Computed values

Q: What does GGA-PBEsol give for MnCoF4 (Cmmm) (ε_[100] = +1.6%, uniaxial)?
A: The volume per atom is 12.1 Å3/atom.

Q: What does LDA give for BaCuHfO4 (I4mm) (under 8 GPa)?
A: The volume per atom is 12.2 Å3/atom.

Task: estimate the PET-OMAD-S+D3(BJ) (machine-learned potential) result for CuAu-ordered InGaSb2 (biaxial ε∥ = +1%, (001) plane).
Answer: volume per atom 30.6 Å3/atom

Q: What does PET-OMat-S+D3(BJ) (machine-learned potential) give for Zn4TeSe2S (P-42m)?
A: The volume per atom is 23.2 Å3/atom.

Q: What does PET-MAD-S 1.6+D3(BJ) (machine-learned potential) give for tetragonal AgI (P4/nmm)?
A: The volume per atom is 31.4 Å3/atom.
When AgI (P6mm) is measured, the volume is 34.45 Å³/atom (diffraction).

Task: estimate the rev-vdW-DF2 result for GeScSbTe4 (R3m) (biaxial ε∥ = -0.8%, (0001) plane).
Answer: volume per atom 29.7 Å3/atom

Q: What does GGA-PBEsol give for ilmenite-type LiNbO3 (R-3)?
A: The volume per atom is 11.0 Å3/atom.
When it is measured, the volume is 11.26 Å³/atom (diffraction).

Q: What does PET-MAD-S 1.6 (machine-learned potential) give for In5GaN6 (P3m1)?
A: The volume per atom is 14.9 Å3/atom.

Q: What does GGA-PBE give for Sc2O3 (R-3c)?
A: The volume per atom is 12.0 Å3/atom.
In the lab, Sc2O3 (Ia-3) shows a volume of 11.96 Å³/atom (diffraction).

Q: What does GGA-PBE give for MgZnO2 (R-3m) (biaxial ε∥ = +1%, (0001) plane)?
A: The volume per atom is 10.0 Å3/atom.

Task: estimate the PBE+D3(BJ) result for TiSn3S4Se4 (P3m1) (biaxial ε∥ = -0.75%, (0001) plane).
Answer: volume per atom 22.9 Å3/atom

Task: estimate the PBE+U result for AgV3O2F6 (P21/c).
Answer: volume per atom 12.7 Å3/atom

Task: estimate the GGA-PBEsol result for SnZnO2 (C2/m).
Answer: volume per atom 12.9 Å3/atom

Task: estimate the GGA-PBE result for FeNiO2 (P4/mmm).
Answer: volume per atom 9.8 Å3/atom

Task: estimate the PET-MAD-S 1.6 (machine-learned potential) result for CsRbCl2 (R-3m).
Answer: volume per atom 39.3 Å3/atom

Q: What does GGA-PBEsol give for BaPbZr2O6 (Amm2) (biaxial ε∥ = -1.2%, (001) plane)?
A: The volume per atom is 14.4 Å3/atom.

Task: estimate the GGA-PBEsol result for α-B (R-3m) (biaxial ε∥ = -0.8%, (10-10) plane).
Answer: volume per atom 7.1 Å3/atom
As measured, unstrained B (R-3m) has a volume of 7.32 Å³/atom (diffraction).

Task: estimate the GGA-PBE result for AlB2-type ZrB2 (P6/mmm).
Answer: volume per atom 10.3 Å3/atom
Experimentally, it has a volume of 10.18 Å³/atom (diffraction).

Q: What does SevenNet-0 (machine-learned potential) give for Sc2H3P3O9 (P63/m) (biaxial ε∥ = +1.2%, (0001) plane)?
A: The volume per atom is 14.8 Å3/atom.
When unstrained Sc2H3P3O9 (P63/m) is measured, the volume is 13.52 Å³/atom (293 K, diffraction).

Q: What does PET-OMat-S+D3(BJ) (machine-learned potential) give for trigonal Te (P3121)?
A: The volume per atom is 32.7 Å3/atom.
Experimentally, it has a volume of 34.00 Å³/atom (diffraction).

Q: What does r²SCAN give for HfTiN2 (C2/m) (+2.4% biaxial strain in the (001) plane)?
A: The volume per atom is 11.0 Å3/atom.

Task: estimate the WC result for zinc-blende GaAs.
Answer: volume per atom 23.0 Å3/atom
As measured, GaAs (F-43m) has a volume of 22.59 Å³/atom (diffraction).

Task: estimate the PET-OMAD-S (machine-learned potential) result for TaSrSe2 (P-6m2).
Answer: volume per atom 25.5 Å3/atom

Q: What does GGA-PBE give for ScTaPb2Ge2 (C2)?
A: The volume per atom is 21.0 Å3/atom.

Q: What does EAM (force field) give for AlAg (R-3m) (remark: doubtful: it relaxed to a cell whose proportions differ from the given one's by over 8%)?
A: The volume per atom is 16.6 Å3/atom.

Q: What does r²SCAN give for GaAl3N4 (P3m1)?
A: The volume per atom is 10.7 Å3/atom.

Q: What does GGA-PBE give for KLaTi2O6 (Fm-3m)?
A: The volume per atom is 12.1 Å3/atom.

Q: What does GGA-PBEsol give for PbSn4Se5 (I4/mmm) (biaxial ε∥ = +1.2%, (001) plane)?
A: The volume per atom is 27.3 Å3/atom.

Task: estimate the GGA-PBEsol result for CdSn2Se2Te (Imm2).
Answer: volume per atom 26.7 Å3/atom

Q: What does LDA give for Ta2Si3C3Sn2 (R3m)?
A: The volume per atom is 14.8 Å3/atom.

Q: What does GGA-PBE give for Pb2ZrTiO6 (Pmm2)?
A: The volume per atom is 14.4 Å3/atom.

Q: What does PET-OMat-S+D3(BJ) (machine-learned potential) give for Janus SnSSe?
A: The volume per atom is 24.3 Å3/atom.